DFT results

At the r²SCAN level, Na3MgF6 (R-3, no. 148) shows a magnetisation of 0.087 T and a spin polarisation at Fermi level of -100 %.
At the r²SCAN level, Zr4Co3Ir (Pmmm, no. 47) shows a magnetisation of 0.32 T and a spin polarisation at Fermi level of 54 %.
According to r²SCAN+U+rVV10, FeBr2·4H2O (P21/c) has a magnetisation of 0.27 T.
At the r²SCAN level, Mg2CoGa3 (P63/mmc, no. 194) shows a magnetisation of 0.050 T and a spin polarisation at Fermi level of -37 %.
At the r²SCAN+rVV10 level, PuHCl5 (C2/c) shows a magnetisation of 0.26 T.
At the r²SCAN level, ZrMnNi (Imma) shows a magnetisation of 0.69 T and a spin polarisation at Fermi level of -13 %.
According to r²SCAN, Sr8ZnGa2 (C2/m) has a magnetisation of 0.010 T and a spin polarisation at Fermi level of 53 %.
According to r²SCAN, FeSn2 (iron distannide) (C2/m, no. 12) has a magnetisation of 0.42 T and a spin polarisation at Fermi level of -18 %.
At the r²SCAN+rVV10 level, TlCa2PuCl8 (P2/m, no. 10) shows a magnetisation of 0.16 T.
According to r²SCAN, La4CuZnRh2O12 (P-1) has a magnetisation of 0.14 T and a spin polarisation at Fermi level of -100 %.
According to r²SCAN, CrNiP (P-62m) has a magnetisation of 0.99 T and a spin polarisation at Fermi level of 50 %. As measured, CrNiP (Pnma) has a net moment of 0.272 μB/atom (with 9.7% by weight of a second CrNiP phase, at 4.2 K, from an Arrott plot of magnetisation, on a polycrystal).
At the r²SCAN level, MnNi6Ir (P4/mmm, no. 123) shows a magnetisation of 1.25 T and a spin polarisation at Fermi level of -65 %.
According to r²SCAN+U+rVV10, KFeRhCl6 (P312) has a magnetisation of 0.20 T.
At the r²SCAN level, V5MoFe4 (P4/mmm, no. 123) shows a magnetisation of 0.27 T and a spin polarisation at Fermi level of 10 %.
At the r²SCAN+U level, NiTiO3 (P1) shows a magnetisation of 0.35 T. As measured, NiTiO3 (R-3) has a saturation moment per atom of 0.446 μB (in a saturating field, 1.5 K, pulsed-field magnetisation).
According to r²SCAN+rVV10, MgPu2Cl6 (C2/m) has a magnetisation of 0.59 T.